First-principles data

LiNbO3-type ZnGeO3 in R3c, Si substituting for Ge, 1 in 8 by PBEsol → theoretical width of the largest electronic gap close to E_F 1.832 eV, theoretical gap between the highest occupied and lowest unoccupied levels 1.832 eV
Mg2CdZnTe4 in I-42m, #121, neutral Cd vacancy (VCd), 32-site supercell by HISS (remark: doubtful: the k-mesh, or the interpolation on it, may be too coarse) → theoretical width of the largest electronic gap close to E_F 1.728 eV, total spin moment per cell 2 Bohr magnetons, largest single-site spin moment (m_max) 0.299 Bohr magnetons
CsRbNa2S2 in P4mm, #99 by PBEsol → theoretical width of the largest electronic gap close to E_F 2.372 eV, theoretical gap between the highest occupied and lowest unoccupied levels 2.372 eV
ZnO in I4cm, Ga substituting for Zn, 1 in 16 by WC → theoretical width of the largest electronic gap close to E_F 1.136 eV, theoretical gap between the highest occupied and lowest unoccupied levels 0.000 eV; vs expt.: undoped ZnO (P63mc): band gap = 3.2 eV (bulk)
ZnSiO3 ilmenite, Pb-on-Zn substitution (PbZn), on 1 of 14 sublattice sites by LDA → theoretical width of the largest electronic gap close to E_F 2.451 eV, theoretical gap between the highest occupied and lowest unoccupied levels 2.451 eV
WMo3Se6Te2 in P-6m2, neutral Xe interstitial, 36-atom cell by DD-RSH-CAM → theoretical width of the largest electronic gap close to E_F 0.613 eV, theoretical gap between the highest occupied and lowest unoccupied levels 0.613 eV
K5AuO2Te in P4/mmm by PBE0 → theoretical width of the largest electronic gap close to E_F 3.162 eV, theoretical gap between the highest occupied and lowest unoccupied levels 3.162 eV
FrAg3S2 in P-3m1, #164, neutral S vacancy (VS), 36-site supercell by HSE06 → theoretical width of the largest electronic gap close to E_F 2.729 eV, theoretical gap between the highest occupied and lowest unoccupied levels 2.729 eV
Ba3SrNb2O9 in P-3m1, #164, Zr-on-Nb substitution (ZrNb), on 1 of 4 sublattice sites by PBEsol → theoretical width of the largest electronic gap close to E_F 2.962 eV, theoretical gap between the highest occupied and lowest unoccupied levels 0.000 eV
LiScAuAl in F-43m, #216 by DD-PBE0 → theoretical width of the largest electronic gap close to E_F 0.528 eV, theoretical gap between the highest occupied and lowest unoccupied levels 0.528 eV
stannite Cu2CdSnSe4 in I-42m, S substituting for Se, 1 in 16 by PBEsol → theoretical width of the largest electronic gap close to E_F 0.400 eV, theoretical gap between the highest occupied and lowest unoccupied levels 0.000 eV; vs expt.: undoped Cu2CdSnSe4 (tetragonal, I-42m): band gap = 0.96 eV
Sr2CrNbO6 in C2/m, #12, S-on-O substitution (SO) (5-fold site), on 1 of 18 sublattice sites by r2SCAN+rVV10 (remark: not the ground state) → theoretical width of the largest electronic gap close to E_F 1.555 eV, theoretical gap between the highest occupied and lowest unoccupied levels 1.555 eV; vs expt.: undoped Sr2CrNbO6 (Fm-3m): band gap = 2.36 eV (diffuse reflectance)
GdVO4 in I41/amd, #141 by HSE06 → theoretical width of the largest electronic gap close to E_F 4.552 eV, theoretical gap between the highest occupied and lowest unoccupied levels 4.552 eV, largest single-site spin moment (m_max) 6.949 Bohr magnetons
NiAs-type BaO, P-on-O substitution (PO), on 1 of 24 sublattice sites by HSE06 → theoretical width of the largest electronic gap close to E_F 1.440 eV, theoretical gap between the highest occupied and lowest unoccupied levels 1.440 eV, total spin moment per cell 1 Bohr magnetons; vs expt.: undoped BaO (NaCl structure, Fm-3m): band gap = 3.98 eV (2 K, direct, at X)
K2ZnTe2 in C2/c, #15, neutral Zn vacancy (VZn), 30-site supercell by HSE06 → theoretical width of the largest electronic gap close to E_F 2.377 eV, theoretical gap between the highest occupied and lowest unoccupied levels 0.000 eV, total spin moment per cell 2 Bohr magnetons, largest single-site spin moment (m_max) 0.388 Bohr magnetons; vs expt.: undoped K2ZnTe2 (Ibam): band gap = 3.0 eV (powder, optical)
LiHg2AlSe4 in I-4, #82, neutral Al self-interstitial (Al_{i}), 40-site supercell by PBEsol → theoretical width of the largest electronic gap close to E_F 0.602 eV, theoretical gap between the highest occupied and lowest unoccupied levels 0.000 eV
SrSnO3 in Imma, #74, Ru-on-Sn substitution (RuSn), on 1 of 6 sublattice sites by HSE06 (remark: doubtful) → theoretical width of the largest electronic gap close to E_F 1.953 eV; vs expt.: undoped SrSnO3 (Pnma): band gap = 4.0 eV (approximate value)
AgGaTe2 in I-42d by HSE06 → theoretical width of the largest electronic gap close to E_F 1.203 eV, theoretical gap between the highest occupied and lowest unoccupied levels 1.203 eV; vs expt.: band gap = 1.36 eV
ilmenite-type MgGeO3, Se-on-Ge substitution (SeGe), on 1 of 8 sublattice sites by HSE06 → theoretical width of the largest electronic gap close to E_F 4.124 eV, theoretical gap between the highest occupied and lowest unoccupied levels 4.124 eV; vs expt.: undoped MgGeO3 (Pbca): optical gap = 5.68 eV (polycrystal, 295 K, diffuse reflectance)
InGa3Al4N8 in P1, neutral Al-on-Ga antisite (site 2 of 3), 32-atom cell by PBEsol (remark: doubtful: it relaxed to a cell whose proportions differ from the given one's by over 8%) → theoretical width of the largest electronic gap close to E_F 1.964 eV, theoretical gap between the highest occupied and lowest unoccupied levels 1.964 eV
CsFeMo2O8 in P-3m1, neutral O vacancy (3-fold site), 36-atom cell by HISS (remark: not the ground state; doubtful) → theoretical width of the largest electronic gap close to E_F 1.347 eV
KInH in R-3m, #166, neutral In vacancy (VIn), 24-site supercell by r2SCANh → theoretical width of the largest electronic gap close to E_F 0.347 eV, theoretical gap between the highest occupied and lowest unoccupied levels 0.000 eV
YZnPS, neutral P antisite on the S site (PS) in a sheet, 32-site supercell by HISS (remark: doubtful) → theoretical width of the largest electronic gap close to E_F 1.111 eV
Ga3Al4P6As in Cm, #8 by MN12-SX → theoretical width of the largest electronic gap close to E_F 2.215 eV, theoretical gap between the highest occupied and lowest unoccupied levels 2.215 eV